First-principles data

When cubic V2Ti (Fd-3m, #227) (+0.75% uniaxial strain parallel to [111]) is calculated with MEAM (force field), the V/N is 15 Å³ per atom.
When B11 TiAg (P4/nmm) (+0.75% biaxial strain in the (001) plane) is calculated with PW91, the V/N is 17 Å³ per atom. Measurements on unstrained TiAg (P4/mmm) find a volume of 17.17 Å³/atom (diffraction).